Simulation summary

tetragonal Y2ScInN4 [I4/mmm] by AM05 -> atomic volume 13.3 Å^3/atom
tetragonal NaAlSe2 [I4/mcm] by DFT (PBEsol) -> atomic volume 22.4 Å^3/atom [experiment: NaAlSe2 (C2/c): volume 24.88 Å³/atom (diffraction)]
hexagonal nickel(IV) oxide [P63mc] by vdW-DF-cx (remark: doubtful: it relaxed to a cell whose proportions differ from the given one's by over 8%) -> atomic volume 9.6 Å^3/atom
tetragonal Nb2Rh2BiSb [P-4m2] by r²SCAN-L (remark: doubtful) -> atomic volume 20.5 Å^3/atom
orthorhombic Hf3TiCN3 [Immm] by PET-MAD-S 1.6 (machine-learned potential) -> atomic volume 11.4 Å^3/atom
VNb2 [I4/mmm] by DFT-LDA -> atomic volume 15.6 Å^3/atom
Heusler Co2FeSi, uniaxial strain ε = -1.2% along [001] by HSEsol -> atomic volume 10.7 Å^3/atom
Cu2InGaSe2O2 [Fmm2] by r2SCAN meta-GGA -> atomic volume 17.2 Å^3/atom
tetragonal NiAu2Zn [P4/mmm] by DFT (PBEsol) -> atomic volume 14.4 Å^3/atom
orthorhombic WCoIr [Imm2] by r2SCAN meta-GGA -> atomic volume 13.6 Å^3/atom
tetragonal Cs2Na2SeTe [P4mm] by DFT (PBEsol) -> atomic volume 35.8 Å^3/atom
tetragonal NbPt2Cu [P4/mmm] by HSE06 hybrid DFT -> atomic volume 14.9 Å^3/atom
Rh2PtAl3 [P4/mmm] by optB88-vdW -> atomic volume 14.2 Å^3/atom
orthorhombic lanthanum silver oxysulfide [Cmme] by r2SCAN meta-GGA -> atomic volume 19.7 Å^3/atom [experiment: LaAgOS (P4/nmm): volume 18.53 Å³/atom (diffraction)]
orthorhombic La2CdCu [Amm2] by SG4 -> atomic volume 26.3 Å^3/atom
orthorhombic VIr [Pmma] by r²SCAN+SOC -> atomic volume 13.7 Å^3/atom [experiment: VIr (P4/mmm): volume 13.79 Å³/atom (diffraction)]
tetragonal In4AlPSb4 [I-4m2] by r2SCAN meta-GGA -> atomic volume 32.0 Å^3/atom
cubic Mn3ZnC [Pm-3m], ε_biax = +2.4% in the (110) plane by HSE06 hybrid DFT -> atomic volume 13.9 Å^3/atom
trigonal SrLaIr2P2 [P-3m1] by DFT (PBEsol) -> atomic volume 20.7 Å^3/atom
rhombohedral SnGeO3 [R-3] by DFT-LDA -> atomic volume 14.2 Å^3/atom
orthorhombic GaAl2P3 [Immm] by MS0 -> atomic volume 16.3 Å^3/atom
orthorhombic In2GaAl2Sb5 [Imm2] by DFT (PBEsol) -> atomic volume 31.1 Å^3/atom
tetragonal Fr2WOCl5 [I4mm], ε_biax = +1% in the (001) plane by r2SCAN meta-GGA -> atomic volume 31.8 Å^3/atom
Rb4NaH5 [R-3m] by HSE06 hybrid DFT -> atomic volume 24.4 Å^3/atom
tetragonal Mo2RuNi [P4/mmm] by DFT-LDA -> atomic volume 13.2 Å^3/atom
tetragonal CaZrCo2 [P4/mmm] by HSE12s (remark: doubtful) -> atomic volume 20.4 Å^3/atom
hexagonal Co4PtNi [P6/mmm] by DFT (PBEsol) -> atomic volume 11.4 Å^3/atom
Sn2S3Se [P-3m1] by MACE-MPA-0+D3(BJ) (machine-learned potential) -> atomic volume 22.9 Å^3/atom
rhombohedral Mg2Pb3S5 [R-3m], uniaxial strain ε = -2% along [1-100] by r²SCAN+rVV10 -> atomic volume 22.5 Å^3/atom
trigonal CaMg2P2 [P-3m1], uniaxial strain ε = -3.6% along [0001] by B3PW91 -> atomic volume 21.2 Å^3/atom
monoclinic Mg8Ni3Rh [C2/m] by DFT (PBEsol) -> atomic volume 16.6 Å^3/atom
tetragonal Rh3Pt [I4/mmm] by r2SCAN meta-GGA -> atomic volume 14.1 Å^3/atom